Computed values

HSE06 predicts that ZrCa6O8 [#225] has a calculated minimum direct band gap of 5.76 eV.

HSE06 gives MgSr2TeO6 [#12] a calculated minimum direct band gap of 4.58 eV and a calculated Eg (with SOC) of 4.59 eV.

HSE06 gives cubic potassium hexafluorosilicate [#225] a calculated minimum direct band gap of 9.91 eV. Experimentally, it has an optical gap of 9.6 eV (powder, 7.3 K, exciton peak in synchrotron VUV luminescence excitation spectrum).

HSE06 gives NaRhO2 [P63/mmc] a calculated minimum direct band gap of 3.21 eV. Experiment gives NaRhO2 (R-3m) a band gap of 1.8 eV (298 K, UV-vis diffuse reflectance).

HSE06 gives LiLa2SbO6 [P21/c] a calculated minimum direct band gap of 6.34 eV, a calculated density of 6.47 g cm⁻³ and an energy relative to competing phases of -4 meV/atom.

HSE06 gives Cr2LaCaO6 [#31] a calculated minimum direct band gap of 1.31 eV.

HSE06 predicts that SrBeF4 [P21/c] has a calculated minimum direct band gap of 10.08 eV.

HSE06 predicts that zircon-type ScPO4 [I41/amd] has a calculated minimum direct band gap of 6.99 eV.

HSE06 predicts that CuPS3 [#136] has a calculated minimum direct band gap of 2.35 eV. As measured, it has a band gap of 2.2 eV (298 K, UV-vis diffuse reflectance).

HSE06 predicts that Si2Se [Cmcm] has a calculated minimum direct band gap of 0.50 eV and a calculated Eg (with SOC) of 0.49 eV.

HSE06 predicts that WSr2O5 [#1] has a calculated minimum direct band gap of 3.92 eV, a calculated density of 5.50 g cm⁻³ and an energy relative to competing phases of 78 meV/atom. Experimentally, WSr2O5 (Pna21) has a band gap of 4.0 eV (powder, UV-vis diffuse reflectance).

HSE06 predicts that SnTi2CaO6 [#38] has a calculated minimum direct band gap of 2.99 eV, a calculated density of 4.51 g cm⁻³ and an energy relative to competing phases of 44 meV/atom.

HSE06 gives Cs3OI [#194] a calculated minimum direct band gap of 2.94 eV.

HSE06 predicts that thallium indium disulfide-III has a calculated minimum direct band gap of 1.98 eV and a calculated Eg (with SOC) of 0.83 eV. Experiment gives TlInS2 (layered, C2/c) a smallest direct gap of 2.58 eV (10 K, absorption and reflection spectroscopy). Experiment gives TlInS2 (monoclinic layered, C2/c) a band gap of 2.23 eV (300 K, optical measurements).

HSE06 gives zirconium trisulfide [#11] a calculated minimum direct band gap of 2.07 eV and a calculated Eg (with SOC) of 1.93 eV. Experiment gives it a smallest direct gap of 2.57 eV (ZrSe3 type, single crystal, E perpendicular to b, optical absorption) and an optical gap of 2.17 eV (monoclinic, single crystal, optical transmission).

HSE06 predicts that Mg2BaF6 [#123] has a calculated minimum direct band gap of 9.53 eV and a calculated Eg (with SOC) of 9.38 eV.